{"formula": "MnVSb2Br2", "sg": "Pm", "xc": "SevenNet-0 (machine-learned potential)", "remark": "doubtful: it relaxed to a cell whose proportions differ from the given one's by over 8%", "volume [Å³/atom]": 28}
{"formula": "KBe2BO3F2", "sg": "R32", "xc": "HSE06@PBE", "computed smallest direct gap [eV]": 8.035, "measured": "optical gap = 8.45 eV (UV absorption edge)"}